DFT results

AgAuS (Cmcm) by PBE → orientationally averaged effective hole mass (harmonic average) 0.126 mₑ
GeMn3 (#194) by PBE → max. atomic spin moment m_s 1.620 μ_B; vs experiment: ordered moment 2.2 μB (for Mn, give or take 0.1, at 10 K, by polarised neutron diffraction, on a single crystal)
Al2AsIn2P3 (#6) by PBEsol → D_calc 3.998 g/cm3, average nearest-neighbor distance 2.433 Å, a-axis length 6.999 Å, unit-cell edge length b 4.044 Å, c 7.021 Å, lattice angle β of the conventional cell 109.4 deg
AlAu2InSb4 (#16), at the lattice parameters of AlInGa2Sb4 by PBEsol → N(E) within ~0.2 eV of E_F 0.515 states/eV per atom
rock-salt YBi (Fm-3m) by MACE-MPA-0 (machine-learned potential) → G_VRH 30.46 GPa, E_VRH 76.38 GPa, C11 121.0 GPa, C12 17.03 GPa, C44 20.98 GPa, polycrystalline Poisson's ratio ν (Hill average) 0.254
CdF2 (#180) by r²SCAN → a-axis length 6.717 Å, c 7.420 Å, D_calc 2.584 g/cm3, average nearest-neighbor distance 2.122 Å, smallest separation between any cadmium atom and another atom 2.122 Å; vs experiment: CdF2 (Fm-3m): density 6.33 g/cm³ (298 K)
Hf2Ti5N7 (C2/m), C2/m order with 52% unlike pairs by r²SCAN → heat of formation -2.0 eV atom⁻¹
L12 MnPd3 (#221) by PBEsol → D_calc 10.83 g/cm3, average nearest-neighbor distance 2.727 Å, a-axis length 3.857 Å, mean distance d_avg of the 12 nearest atoms from the Pd site 2.727 Å
BiGa4Sb3 (#215), +2.4% equibiaxial strain in (001), other strain components zero by LDA → N(E) within ~0.2 eV of E_F 0.038 states/eV per atom
Zn2Ta2O7 (C2/m) by vdW-DF2 (remark: doubtful) → orientationally averaged effective hole mass (harmonic average) 2.622 mₑ
IrNi (#166) by PBEsol → D_calc 16.73 g/cm3, average nearest-neighbor distance 2.561 Å, a-axis length 2.644 Å, c 12.34 Å, mean distance d_avg of the 12 nearest atoms from the Ir site 2.603 Å
Al6As3P2Sb (#8), [001] axis strained uniaxially by +1.6% by PBE → lowest zone-centre optic mode frequency (negative when imaginary) 75.93 cm^-1
1T-HfS2 (P-3m1), +2% uniaxial strain along [1-100], other dimensions held by HSE06@PBE → theoretical E_gap 1.8 eV; vs experiment: unstrained HfS2 (P-3m1): band gap 2.06 eV (20 K, transmittance and thermoreflectance)
NbO4W (#65) by PBE → heat of formation -2.2 eV atom⁻¹
Cr2MoN4Ta (#25) by SevenNet-0 (machine-learned potential) → heat of formation -0.5 eV atom⁻¹
O6ReW (#123), -1.5% biaxial strain parallel to (110) by PBE → ε_⊥ (normal to the (110) plane) 1.181 %
CdHgSe3Zn (#21) by Stillinger-Weber (force field) → transverse wave speed c_T in a polycrystalline solid 1.962 km s⁻¹, θ_D from the mean sound velocity 220.2 K
GePt2SiTi2 (#115) by AM05 (remark: without LO-TO splitting) → top zone-centre optical mode 340 cm^-1
CuPt-type As2GaIn by PET-MAD-S 1.6 (machine-learned potential) → cell volume per atom 26 Å³/atom
InGaAsBi (Pmm2) by PBE (remark: doubtful) → N(E) within ~0.2 eV of E_F 0.100 states/eV per atom
O3W (#129) by PET-MAD-S 1.6 (machine-learned potential) → cell volume per atom 14 Å³/atom; vs experiment: volume 13.83 Å³/atom (diffraction)
W4GeSi7 (Amm2), at 4 GPa by LAK → N(E) within ~0.4 eV of E_F 0.089 states/eV per atom
B2Co2FeNi (#8), -2% biaxial strain parallel to (010) by PBEsol (remark: doubtful) → net magnetic moment μ 0.6 μB per atom
galena (PbS) (Fm-3m), +0.5% biaxial strain in the (001) plane by LDA (remark: without LO-TO splitting) → top zone-centre optical mode 59 cm^-1; vs experiment: unstrained PbS (Fm-3m): highest zone-centre phonon 65.04 cm⁻¹ (300 K, zone-centre TO phonon)